Calculated properties

BLYP gives LiScO2 (I4_1/amd, #141) a computed electronic band gap of 3.92 eV.
PET-MAD-S 1.6 (machine-learned potential) gives Te3SeO8 (C2, #5) (at 4 GPa) (remark: without LO-TO splitting) a maximum zone-center phonon frequency (no LO-TO splitting) of 813 1/cm.
PBEsol+U predicts that NaTbO2 (I4_1/amd, #141) (-1% biaxial strain in the (001) plane) has a largest on-site spin moment of 5.888 Bohr magnetons.
HSE06+BSE predicts that CdB2O4 (Cccm, #66) (+1.6% uniaxial strain along [100], other dimensions held) has a n(589 nm) with excitonic effects of 1.882.
HSE gives Pb2HfTiO6 (Imm2, #44) (at 12 GPa) (remark: without LO-TO splitting) a maximum zone-center phonon frequency (no LO-TO splitting) of 886 1/cm.
PET-OMat-S+D3(BJ) (machine-learned potential) predicts that MgCdZn4Se6 (Pmm2, #25) has a G_Hill of 21.94 GPa, a VRH-averaged elastic modulus E of 58.37 GPa, a ν_VRH of 0.331, an isotropic aggregate V_P of 4.163 km s⁻¹, a transverse sound velocity v_t of the polycrystalline aggregate of 2.095 km s⁻¹ and a Debye temperature from elastic constants of 242.0 K.
r²SCAN gives NaBaAgGeSe4 (I-4) (on the lattice of NaBaAgSnSe4) a frequency of the lowest Γ-point optical mode (negative values denote imaginary frequencies) of 31.53 1/cm.
AM05 gives Ca3AlO (Pm-3m, #221) (-0.5% uniaxial strain along [110]) a mean density of states in a window of roughly ±0.2 eV centred on E_F of 0.703 states/eV per atom.
r²SCAN predicts that K2NaH2F (Cm, #8) (+1.2% biaxial strain in the (001) plane) has a volume of 18.8 Å³ per atom.
r²SCAN+D3(BJ)-ATM predicts that hafnon (HfSiO4) has a volume of 10.7 Å³ per atom. As measured, it has a volume of 10.73 Å³/atom (diffraction).
GGA-PBEsol gives B19 MoPt (+1% uniaxial strain along [001]) a volume of 15.0 Å³ per atom.
AFQMC predicts that KHI2 (R-3m, #166) has a cohesive energy per atom of 2.268 eV atom⁻¹.